At the HSE06 level, NH2F7 [#35] shows a theoretical minimum vertical gap between the valence and conduction bands of 6.43 eV.
At the r²SCAN+D4 level, Li2(NH3)CN2 [#1] shows a theoretical minimum vertical gap between the valence and conduction bands of 3.49 eV.
At the r²SCAN+rVV10 level, BeV2O6 [I-42d] shows a theoretical minimum vertical gap between the valence and conduction bands of 2.79 eV.
According to HSE06, SnGeCl2F2 [P21] has a theoretical minimum vertical gap between the valence and conduction bands of 4.61 eV.
At the HSE06 level, KZn(BH4)Cl2 [#11] shows a theoretical minimum vertical gap between the valence and conduction bands of 6.54 eV.
According to r²SCAN+U, orthorhombic CaTiO3 has a theoretical minimum vertical gap between the valence and conduction bands of 3.00 eV. Experiment gives it a smallest direct gap of 3.5 eV (orthorhombic perovskite, Gamma-Gamma, approximate).
According to HSE06, SbI3 [#12] has a theoretical minimum vertical gap between the valence and conduction bands of 2.38 eV. In the lab, SbI3 (R-3) shows a band gap of 2.2 eV.
According to r²SCAN, Na5Mg2AlF12 [#146] has a theoretical minimum vertical gap between the valence and conduction bands of 7.45 eV.
According to HSE06, KMnSb [#129] has a theoretical minimum vertical gap between the valence and conduction bands of 1.74 eV.
At the r²SCAN+rVV10 level, Ca3Sn4Te7 [#166] (treated as non-magnetic) shows a theoretical minimum vertical gap between the valence and conduction bands of 0.93 eV.
At the HSE06 level, K3NaHfTe4 [#62] shows a theoretical minimum vertical gap between the valence and conduction bands of 3.05 eV.
At the HSE06 level, CdSnF6 [#148] shows a theoretical minimum vertical gap between the valence and conduction bands of 6.25 eV.
At the r²SCAN level, CsMoO2(AsO4) [#70] shows a theoretical minimum vertical gap between the valence and conduction bands of 3.00 eV.
According to HSE06, K2TiOS2 [#15] has a theoretical minimum vertical gap between the valence and conduction bands of 2.55 eV.
According to r²SCAN+rVV10, RbAlSi [#194] has a theoretical minimum vertical gap between the valence and conduction bands of 0.83 eV.
According to HSE06, CaCdCl4 [#166] has a theoretical minimum vertical gap between the valence and conduction bands of 5.25 eV.
According to HSE06, Hg3ZrSe2Br6 [#15] has a theoretical minimum vertical gap between the valence and conduction bands of 3.22 eV.
At the HSE06 level, LiZr2N3 [#71] shows a theoretical minimum vertical gap between the valence and conduction bands of 1.70 eV.
At the r²SCAN level, Rb2ZrS2Cl2 [I4/mmm] shows a theoretical minimum vertical gap between the valence and conduction bands of 1.33 eV.
At the HSE06 level, rock-salt BN shows a theoretical minimum vertical gap between the valence and conduction bands of 7.26 eV. Experiment gives BN (hexagonal (layered), P63/mmc) a smallest direct gap of 6.42 eV (film, 300 K, photocurrent excitation spectroscopy).
According to HSE06, NaGe2H2(OH) [P-3m1] has a theoretical minimum vertical gap between the valence and conduction bands of 1.93 eV.
At the HSE06 level, RbYS2 [#166] shows a theoretical minimum vertical gap between the valence and conduction bands of 4.02 eV.
According to HSE06, NaVO3 [Pc] has a theoretical minimum vertical gap between the valence and conduction bands of 2.78 eV. When NaVO3 (C2/c) is measured, the band gap is 3.1 eV (powder, 295 K, diffuse reflectance).
According to HSE06, Ag2TeBr6 [#12] has a theoretical minimum vertical gap between the valence and conduction bands of 2.74 eV.